Simulation summary

1. ordered Hf<sub>0.5</sub>Zr<sub>0.5</sub>O<sub>2</sub> [#7], V<sub>Hf</sub> defect, polar orthorhombic phase, Hf and Zr in alternate (001) planes, charge -4, atom: O with 1 Zr at 1.96 Å and 1 Hf at 1.99 Å, 2.2 Å from the defect: PBEsol ΔSCF on r2SCAN geometries (remark: such values missed their lab check) O 1s core-level shift relative to the same site in the perfect crystal -1.33 eV, O 1s XPS chemical shift vs. the mean of all oxygen sites in the defect-free crystal -1.56 eV
2. Th3P4-type La<sub>3</sub>Te<sub>4</sub>: r2SCAN meta-GGA (remark: without dispersion, so weakly bound layers or chains may lie too far apart) lattice parameter along the a axis 9.719 Å; vs experiment: a = 9.619 Å (diffraction)
3. gaseous ZrClI, name: chloroiodozirconium: binary-encounter-Bethe (BEB) theory on Hartree-Fock orbitals with an ωB97M-V threshold (remark: not checked against measurements; its ionization threshold is unsure; Hartree-Fock's electronic state may differ from DFT's) k<sub>ion</sub> (Maxwellian electrons, k<sub>BT</sub> = 2 eV) 9e-16 m³/s, k<sub>ion</sub> (Maxwellian electrons, k<sub>BT</sub> = 3 eV) 5.6e-15 m³/s, k<sub>ion</sub> (Maxwellian electrons, k<sub>BT</sub> = 5 eV) 2.9e-14 m³/s, k<sub>ion</sub> (Maxwellian electrons, k<sub>BT</sub> = 10 eV) 1.2e-13 m³/s
4. wurtzite zinc(II) oxide, N<sub>O</sub>–H<sub>i</sub> complex, charge +1, spin 1/2, about Cs symmetry, nucleus: Zn with 3 O at 1.96 to 1.98 Å and 1 N at 1.98 Å, 1.98 Å from the atom with the most spin, mean of 2 alike: HSE06 hybrid DFT C<sub>Q</sub>(⁶⁷Zn) 4.92 MHz, electric field gradient asymmetry parameter 0.65, local spin population from Voronoi analysis 0.010 electrons, local s-channel spin population (PAW-sphere projection) -0.005 electrons, atomic p spin population ρ<sub>p</sub> (PAW sphere) -0.005 electrons, d contribution to the site's PAW-sphere spin magnetisation 0.019 electrons
5. gas-phase DI channel e⁻ + GeHF → 2e⁻ + GeH⁺ + F: B2GP-PLYP-D3(BJ)//ωB97X-D3(BJ) (remark: not checked against measurements) 0 K thermochemical threshold energy 13.00 eV
6. alpha-quartz silicon dioxide, V<sub>O</sub>–V<sub>O</sub> complex, in its lowest form at each charge: DD-r2SCAN (remark: the supercell may bias an open shell's anisotropy; not checked against measurements) formation energy shift per percent of tensile biaxial (001) strain, q = -1, at E<sub>F</sub> = E<sub>V</sub> 61 meV/%, lowest slope of formation energy vs. tensile strain among defect orientations, uniaxial stress along [100], charge -1, Fermi level at the valence band maximum 18 meV/%, strain coefficient of the formation energy (tension positive) for uniaxial loading along [100] with free lateral relaxation, most positive over orientations, charge -1, Fermi level at E<sub>V</sub> 30 meV/%
7. O(2×2)/Ru(0001) surface with hcp-site O at 1/4 ML coverage, surface Ru atom (bonded to H and 9 Ru, and to Al of the adsorbate; 1.2 Å below the adsorbate-free surface's top heavy atom; one of 2 alike) beside reacted AlH3(NMe3) (split into C3H11AlN (on O and Ru) and H (on Ru)), coverage 0.99 per nm²: PBEsol ΔSCF on r2SCAN+rVV10 geometries (remark: its lab check passed, but had no case like this; other products may be lower) binding energy E<sub>b</sub> of the ruthenium 3d5/2 level with respect to the Fermi energy after calibration to one experimental line 279.71 eV, Ru 3d5/2 core-level shift with respect to the substrate line -0.28 eV
8. 4H-silicon carbide, V<sub>C</sub>–V<sub>Si</sub> complex, on the hexagonal site of Si and the quasi-cubic site of C, net spin 1 μB at charge +1 and 2 μB at charge 0: HISS (remark: the spin is unsure; may be a broken-symmetry spin state; such values missed their lab check) vertical transition energy for radiative electron capture, initial charge state +1 1.85 eV, vertical absorption energy for exciting an electron from the defect at charge 0 to the conduction band 2.43 eV, vertical emission energy for radiative capture of a hole by the defect in charge state 0 1.25 eV, vertical optical ionization energy, hole to the valence band, initial charge state +1 1.83 eV
9. nickel zinc germanide Ni<sub>2</sub>ZnGe [#225], r2SCAN structure: r2SCAN meta-GGA mean Fermi velocity v<sub>F</sub> 7.09 ×10⁵ m/s
10. two-atom system of uncharged Mn and Ag in free space, lowest electronic state found, the interaction energy over the bare nuclei's repulsion: scalar-relativistic r2SCAN (remark: not checked against measurements) screening function Φ(R = 0.25 Å) 0.176, screening function Φ(R = 0.3 Å) 0.135, screening function Φ(R = 0.35 Å) 0.106, screening function Φ(R = 0.4 Å) 0.0844, screening function Φ(R = 0.45 Å) 0.0681, screening function Φ(R = 0.5 Å) 0.0559
11. pristine p(2×2)-reconstructed Si(100) with buckled dimers, O atom (bonded to C, and to Si of the surface) of intact adsorbed acetylacetone (enol), coverage 0.85 per nm²: PBEsol ΔSCF on r2SCAN+rVV10 geometries (remark: at best metastable, as a reacted form is lower) E<sub>B</sub>(O 1s) (adsorbate-free surface E<sub>vac</sub> = 0, calibrated to one experimental line) 537.00 eV
12. C [Fd-3m], interstitial H, charge +1, C1 but nearly C2 symmetry: r2SCAN meta-GGA average distance between the defect H and its 2 neighbouring C atoms in a supercell of 96 lattice sites sampled at a single k-point 1.135 Å, net spin magnetic moment 0 μ_B
13. bare W(110), reaction PhPO3H2 → C6H6O3P* + H* (by C-H scission; PhPO3H2 = phenylphosphonic acid), 1.13 nm² cell: optB88-vdW//r2SCAN+rVV10 (remark: r2SCAN+rVV10 missed its lab check on barriers) E<sub>TS</sub> − E<sub>IS</sub>, with the adsorbed state as initial state (IS) 0.95 eV, energy of the transition state with respect to the separated reactants -2.61 eV
14. reaction TiCl<sub>4</sub>(gas) + 2 Si<sub>2</sub>H<sub>6</sub>(gas) ⟶ TiSi<sub>2</sub>(solid) + 2 SiCl<sub>2</sub>(gas) + 6 H<sub>2</sub>(gas): CCSD(T) with measured sublimation enthalpies and rev-vdW-DF2's formation energy of the solid ΔH_298K for the reaction 1.58 eV
15. gas-phase reaction CH3NCHC(CH2)OH → CH3NCHCCH + H2O: CCSD(T)//PBE0-D3(BJ) (remark: not checked against measurements) reaction enthalpy at 298 K 146.1 kJ mol⁻¹
16. hydrogenated amorphous silicon carbonitride (SiCN:H) with 21% H (modelled as Si46N32C26H28), reaction Si-C + H2O → Si-OH + H-C of one molecule with one Si-C bond, at one 1.9 Å bond picked as typical, with the attacked Si bonded to 2 N and 2 C, and the leaving C to 2 H and 2 Si at angles of 107°, 110° and 112° to the bond: PBE0-D3(BJ) on r2SCAN+rVV10 geometries (remark: the glass is a bond-switching model; this glass's gap and easiest reactions may be those of defects) calculated E<sub>g</sub> (Γ point, unreacted cell without the molecule) 3.19 eV, calculated Γ-point band gap of the supercell in the pre-reaction complex 2.94 eV, calculated zone-centre energy gap of the cell at the reaction's saddle point 3.32 eV, calculated cell bandgap at the Γ point after the reaction 3.30 eV
17. gas-phase dissociative ionization e⁻ + Hf(NH2)2(NMe2) → Hf(NH2)(NMe2)⁺ + NH2 + 2 e⁻: ωB97M-V//ωB97X-D3(BJ) (remark: not checked against measurements) 0 K thermochemical threshold energy 10.37 eV
18. AlH(CH<sub>3</sub>)Cl* → AlHCl* + CH<sub>3</sub>* on Al-terminated RuAl(100): r2SCAN+rVV10//rev-vdW-DF2 (remark: this method puts whole depositions too far uphill) ΔE<sub>rxn</sub> (species adsorbed separately) 0.88 eV
19. a Si dangling bond (backed by one Ge, one O and one Si) near the interface of HfO2/SiO2 on Si0.75Ge0.25(001) strained to Si, 0.6 Å into the Si0.75Ge0.25 from interface 1, the upper (001) face of Si0.75Ge0.25 against SiO2, total charge 0, reaction: Si• + NH3 → Si-NH2 + H: r2SCAN + transition-state theory with a kT/h prefactor (remark: one path at one site in one model; the bonds that change differ from those named; the released atom ends up bonded, not free; the products have a lower arrangement; not checked against measurements) log10 of the ZPE-corrected reverse rate constant in s⁻¹ at 125 °C 10.8, log10 of the ZPE-corrected reverse rate constant in s⁻¹ at 400 °C 11.9
20. a-In–Ga–Zn–O with cation ratio In:Ga:Zn = 1:1:4, Zn atom (neighbours O at 1.91, 1.96, 1.96 and 2.15 Å; nearest metal Zn at 2.87 Å; 2.56 Å from the defect) at interstitial H (charge +1; as a hydroxyl; nearest metals Zn at 2.5 Å, Zn at 2.5 Å, Zn at 2.6 Å, Zn at 2.7 Å and Ga at 3.2 Å): HSE06 on r2SCAN geometries (remark: such values missed their lab check; a learned potential made the glass) ⁶⁷Zn C_Q -22.6 MHz, quadrupolar asymmetry parameter η<sub>Q</sub> 0.86
21. InMe3 adsorbed on amorphous HfO2 with 6.7 OH per nm², coverage 0.84 per nm², intact: r2SCAN+rVV10 (remark: not checked against measurements; one small patch, and a learned potential made the glass) adsorbate binding energy E<sub>b</sub> (more negative = stronger binding) -1.22 eV
22. gaseous n-C4F9, name: nonafluorobutyl radical: PBE0-D3(BJ)//ωB97X-D3(BJ) AIE 8.99 eV
23. NbNiP [Pnma], r2SCAN structure, axes b < a < c: HSE06 + Boltzmann transport with a constant mean free path (remark: not checked against measurements) three-axis-averaged transverse orbital Δρ/ρ(0) at Bℓ = 100 T nm (ℓ the mean free path) 7.8 %, three-axis-averaged transverse orbital Δρ/ρ(0) at Bℓ = 1000 T nm (ℓ the mean free path) 210 %, longitudinal orbital MR (three-axis average, field × mean free path = 100 T nm) 4.2 %, longitudinal orbital MR (three-axis average, field × mean free path = 1000 T nm) 42 %
24. uncovered (111) face of rhodium, C atom (bonded to H and 2 C, and to Rh of the surface; one of 3 alike) of intact adsorbed pyridine, coverage 1.01 per nm²: PBEsol ΔSCF on r2SCAN+rVV10 geometries (remark: its lab check passed, but had no case like this) binding energy E<sub>b</sub> of the carbon 1s level with respect to the Fermi energy after calibration to one experimental line 284.26 eV